First-principles data

CaF2 [P4_2/mnm]
functional: PBE+U
remark: without LO-TO splitting
highest zone-center phonon: 415 cm⁻¹
measured: CaF2 (fluorite, Fm-3m): highest zone-centre phonon = 320 cm⁻¹ (Raman spectroscopy)